Simulation summary

MS-B86bl predicts that Sc2SbO2 (I4/mmm) has an average volume per atom of 17 Å3/atom.

HSE06 predicts that NaVN2 (Fd-3m) has an average volume per atom of 17 Å3/atom.

PET-OMat-S (machine-learned potential) gives FeSi-type RuGe ([001] axis strained uniaxially by -0.75%) an average volume per atom of 15 Å3/atom.

LDA gives Ti3S4SeTe (P3m1) (at 2 GPa) an average volume per atom of 18 Å3/atom.

HSE06 gives K2Li2HfS4 (C2/m) an average volume per atom of 21 Å3/atom.

SevenNet-l3i5 (machine-learned potential) predicts that Ti2AlC MAX phase (P63/mmc) (+1.5% biaxial strain in the (10-10) plane) has an average volume per atom of 14 Å3/atom.

SevenNet-l3i5 (machine-learned potential) predicts that NaAu3ZrTe4 (P-42m) has an average volume per atom of 32 Å3/atom.

r²SCAN predicts that Ti4PbSiN2 (P2/m) has an average volume per atom of 14 Å3/atom.

PBEsol predicts that Cu7Ni2Sn2Sb (P-3m1) has an average volume per atom of 14 Å3/atom.

r2SCAN+rVV10 gives Tl2SnF2Cl4 (C2/m) an average volume per atom of 24 Å3/atom.

rVV10 predicts that C9H7N5 (P-1) (under an applied pressure of 3 GPa) has an average volume per atom of 9 Å3/atom. As measured, C9H7N5 (P-1) at ambient pressure has a volume of 10.68 Å³/atom (293 K, diffraction).

r²SCAN predicts that Ca2SnO4 (Pbam) (+1.5% (010) biaxial strain) has an average volume per atom of 13 Å3/atom. In the lab, unstrained Ca2SnO4 (Pbam) shows a volume of 13.02 Å³/atom (diffraction).

r²SCAN gives In4NP2As (P3m1) an average volume per atom of 24 Å3/atom.

PBEsol gives Y3Ni3Sn (Cmcm) an average volume per atom of 19 Å3/atom.

r²SCAN predicts that Ag7Cu (Fm-3m) has an average volume per atom of 17 Å3/atom.

PBEsol gives MgSc2Ge2 (P4/mbm) an average volume per atom of 19 Å3/atom.